| Formula | Symmetry | Case | Functional | Remark | Result | expt. |
|---|---|---|---|---|---|---|
| cubic perovskite CsCdF3 | Pm-3m | - | DFT (PBE) | - | calculated lowest direct bandgap 4.216 eV | - |
| B2 CoFe | - | - | r2SCAN+rVV10 | - | V/N 11.3 Å³/atom | volume = 11.66 Å³/atom (diffraction) |
| WMoSi4 | Cmmm, No. 65 | biaxial ε_∥ = +1.5%, (100) plane | PET-OMAD-S (machine-learned potential) | - | V/N 13.6 Å³/atom | - |
| TiNbRu4 | F-43m, No. 216 | - | DFT-LDA | - | V/N 14.7 Å³/atom | - |
| Mg3CdNi2Te6 | Pm | - | SevenNet-l3i5 (machine-learned potential) | - | lowest zone-centre optic mode frequency (negative when imaginary) 26.63 1/cm | - |
| BaPbZrHfO6 | Pmm2 | - | DFT (PBEsol) | - | directionally averaged hole effective mass (harmonic mean) 0.617 m_e | - |
| MoSi4C5 | P3m1, No. 156 | - | PET-OMAD-S (machine-learned potential) | - | Voigt–Reuss–Hill shear modulus 116.8 GPa; modulus of elasticity (Hill average) 296.5 GPa; C11 399.1 GPa; C12 112.8 GPa; C13 106.9 GPa; C33 481.6 GPa | - |
| Ta2W3NbC6 | Cm, No. 8 | - | DFT (PBEsol) | - | ⟨d⟩ from the Nb site to its 6 NNs 2.233 angstrom | - |
| SnSi7C4 | P3m1 | - | rev-vdW-DF2 | - | D(E) averaged from about 0.4 eV below to about 0.4 eV above E_F 0.212 states/eV per atom | - |
| Zr2CTl MAX phase | - | in the Zr2CSn lattice | DFT (PBE) | - | calculated energy band gap 0.00 eV | - |
| HfZr2TiS8 | Amm2 | - | vdW-DF | doubtful: it relaxed to a cell whose proportions differ from the given one's by over 8% | heat of formation -1.67 eV per atom | - |
| Ni2Cu3 | C2/m, No. 12 | - | DFT (PBEsol) | - | heat of formation 0.02 eV per atom | - |
| AgCrP2Se6 | - | two-dimensional crystal, in-plane uniaxial ε = +3.6%, ⊥ shortest lattice translation, other dimensions kept constant | DFT-LDA | - | electron affinity χ 4.76 eV | - |
| B2 MnPd | - | - | RPBE | not the ground state; doubtful | average Fermi velocity 5.221 10⁵ m/s | - |
| CdGeNAs | P3m1 | at 3 GPa | DFT (PBEsol) | - | V/N 18.7 Å³/atom | - |
| W3MoO12 | R-3 | - | PET-OMAD-S (machine-learned potential) | - | V/N 13.2 Å³/atom | - |